When CaPtNiSi2 [I-4m2] is calculated with r2SCAN, the wavenumber of the lowest-lying optical phonon at the Brillouin zone centre (negative if imaginary) is 123.8 cm^-1. When IrNi₂Ru₃ [No. 156] is calculated with PBEsol, the enthalpy of formation is 0.06 eV/atom. When Hf₂PtS₅Se [No. 156] (+2% strain applied along the [11̄00] axis) is calculated with r2SCAN+D3(BJ), the wavenumber of the lowest-lying optical phonon at the Brillouin zone centre (negative if imaginary) is 20.71 cm^-1. When Ge₃Sb₂SeTe₅ [No. 160] is calculated with HSE06, the density of states within about 0.4 eV of the Fermi energy is 0.230 states/eV per atom. We ran MACE-MPA-0 (machine-learned potential) on AgBa₂CIr [No. 123] and found that its wavenumber of the lowest-lying optical phonon at the Brillouin zone centre (negative if imaginary) is 32.41 cm^-1. Experimentally, RbIO3 (Pm-3m) has a volume of 18.47 Å³/atom (diffraction). We ran PBEsol on rubidium iodate [No. 161] (remark: doubtful: it relaxed to a cell whose proportions differ from the given one's by over 8%) and found that its volume is 18.0 Å³/atom. When ordered BaSe₀.₇₅Te₀.₂₅ [No. 139] (-0.5% strain applied along the [110] axis) is calculated with r2SCAN, the volume is 38.5 Å³/atom. When C₃Nb₂Ta₄ [No. 157] is calculated with PBEsol, the density of states within about 0.2 eV of the Fermi energy is 0.281 states/eV per atom, the Hill shear modulus is 136.9 GPa, the VRH Young's modulus is 349.4 GPa, the single-crystal elastic constant C11 is 473.7 GPa, the single-crystal elastic constant C12 is 160.7 GPa and the single-crystal elastic constant C13 is 144.2 GPa. Measurements on unstrained CdS (cubic, F-43m) find a band gap of 2.41 eV. We ran HSE06 on zinc-blende cadmium sulphide (+0.75% strain applied along the [111] axis) and found that its calculated smallest direct gap is 2.106 eV. When MoTa₃W₂ [No. 156] is calculated with PET-MAD-S 1.6 (machine-learned potential), the bulk modulus B is 183 GPa. When ordered Ba₂Zn₂Si₀.₅Ge₀.₅Pb [No. 44] is calculated with r2SCAN, the volume is 30.2 Å³/atom. In the lab, Cd0.8Hg0.2Te (alloy, F-43m) shows a band gap of 1.05 eV (300 K, optical transmission). When ordered Cd₀.₈Hg₀.₂Te [No. 44] is calculated with PBEsol, the calculated smallest direct gap is 0.319 eV.